AM05 run on rutile TiO2 (P42/mnm), +0.5% biaxial strain in the (001) plane finished: average volume per atom = 10.5 A^3/atom; vs measured: unstrained TiO2 (P42/mnm): volume = 10.39 Å³/atom (diffraction)
LDA run on Pb₂SnSe₃ (Immm) finished: average volume per atom = 27.5 A^3/atom
r2SCAN+D3(BJ) run on cubic Si₃N₄ finished: calculated lowest direct band-gap energy E_dir = 4.052 eV; vs measured: band gap = 4.85 eV (powder, soft X-ray emission and absorption)
PBE run on TaNb2MoCo8 (P3m1) finished: calculated band gap E_g = 0.00 eV
revPBE run on GeSb2SeTe3, sheet finished: calculated band gap E_g = 0.71 eV
PBE0@PBE run on c-Si finished: calculated band gap E_g = 1.73 eV; vs measured: band gap = 1.12 eV (cubic, 298 K)
PBEsol run on GeAs₂S₂Te₂ (Imm2) finished: E_f = 0.00 eV per atom
PET-OMat-S (machine-learned potential) run on GaAl2 (P-3m1), +2.4% biaxial strain in the (0001) plane (remark: without LO-TO splitting) finished: highest-frequency Γ mode without LO–TO splitting = 267 1/cm
MACE-MPA-0 (machine-learned potential) run on Zn₇S₄Se₃ (R3m) finished: elastic constant C44 = 24.96 GPa, Poisson's ratio from the Hill-averaged bulk and shear moduli = 0.301, polycrystalline longitudinal sound velocity = 4.765 km s⁻¹, speed of sound (shear waves, polycrystal) = 2.540 km s⁻¹, Debye temperature (elastic) = 302.9 K
LDA run on ZrMoS₄ (P2/m) finished: electronic density of states near the Fermi level (within about 0.2 eV) = 0.688 states/eV per atom, maximum spin magnetic moment on a single atom = 0.000 μ_B
PBEsol run on InAlO3 (R32), +1% biaxial strain in the (10-10) plane finished: average volume per atom = 10.7 A^3/atom
PBEsol run on NaLiS2 (P3m1) finished: average volume per atom = 19.0 A^3/atom
MACE-MPA-0 (machine-learned potential) run on fluorite-type CoSi2 (Fm-3m) finished: average volume per atom = 13.0 A^3/atom; vs measured: volume = 12.87 Å³/atom (diffraction)
WC run on Ni₂GeSi (Pmc2₁) finished: average volume per atom = 12.6 A^3/atom
LDA run on In₄ScAlN₆ (P3m1), at 15 gigapascals finished: average volume per atom = 13.1 A^3/atom
PBEsol run on Sn₂Ge₂P₂IBr, free-standing 2D crystal, strained +0.75% along both in-plane axes (remark: doubtful) finished: directionally averaged hole effective mass (harmonic mean) = 0.575 m₀
PBE+U run on RbCuNiF₆ (C2/c) finished: net spin moment = 0.00 μ_B/atom
PBE+D3(BJ) run on ScNbN₂I₂ (P6̄m2) finished: calculated band gap E_g = 0.00 eV
PBEsol run on TiSi2O6 (C222), -0.75% biaxial strain in the (001) plane finished: lattice constant a = 5.117 Å, unit cell dimension b = 9.363 Å, lattice parameter c = 5.880 Å, mass per unit volume = 2.358 g/cm3, average nearest-neighbour interatomic distance = 1.641 Å, minimum first-shell coordination distance d_min of Ti = 1.799 Å
PBEsol run on AlTaC₂ (P6₃mc) finished: average volume per atom = 12.9 A^3/atom
PBE run on Ag₂InAlO₄ (P1) finished: mass per unit volume = 6.595 g/cm3, average nearest-neighbour interatomic distance = 2.024 Å, lattice constant a = 6.252 Å, unit cell dimension b = 6.515 Å, lattice parameter c = 8.290 Å
GFN1-xTB (tight binding) run on SiC (Cm) finished: average volume per atom = 11.2 A^3/atom; vs measured: SiC (R3m): volume = 10.35 Å³/atom (diffraction)
MACE-MPA-0+D3(BJ) (machine-learned potential) run on LaGaSc₂O₆ (R3) finished: E_f = -3.29 eV per atom
PET-OMat-S (machine-learned potential) run on YNiGa₃ (Cmmm) finished: lowest Γ-point phonon frequency excluding acoustic modes (imaginary reported as negative) = 34.85 1/cm
PBE+D3(BJ) run on NbWS₄ (P6̄m2), +1.5% isotropic strain within the (0001) plane finished: electronic density of states near the Fermi level (within about 0.2 eV) = 0.443 states/eV per atom, E_strain = 7.269 meV/atom, mean in-plane stress (negative in compression) = 3.963 GPa
LDA (VWN) run on Cs₂Se (P6₃/mmc) finished: calculated lowest direct band-gap energy E_dir = 1.597 eV
PBEsol run on Si4CGe3 (Amm2), -0.5% uniaxial strain along [010] finished: electronic density of states near the Fermi level (within about 0.2 eV) = 0.123 states/eV per atom, E_strain = 0.205 meV/atom, applied uniaxial stress (σ > 0 for tension) = -0.762 GPa
PBE run on L10 NiPd (P4/mmm) finished: lattice constant a = 2.708 Å, lattice parameter c = 3.609 Å, mass per unit volume = 10.36 g/cm3, average nearest-neighbour interatomic distance = 2.631 Å, minimum first-shell coordination distance d_min of Pd = 2.631 Å, first-shell Pd bond distance (max.) = 2.708 Å
SevenNet-0 (machine-learned potential) run on Ru2Ge3 (P-4c2), +0.75% biaxial strain in the (001) plane finished: E_strain = 0.922 meV/atom, mean in-plane stress (negative in compression) = 1.193 GPa
PBE run on Sc₂InN₃ (P3̄m1), at 4.5 gigapascals finished: lowest Γ-point phonon frequency excluding acoustic modes (imaginary reported as negative) = 120.3 1/cm, ε_∞ (isotropic average) = 9.435, polarization-averaged long-wavelength refractive index = 3.072, extraordinary minus ordinary refractive index = -0.057
PBE run on Ag (Im3̄m) finished: average volume per atom = 18.0 A^3/atom; vs measured: Ag (Fm-3m): volume = 16.87 Å³/atom (diffraction)
PET-OMAD-S (machine-learned potential) run on TaWMo2 (P2/m), +1% biaxial strain in the (001) plane finished: average volume per atom = 16.1 A^3/atom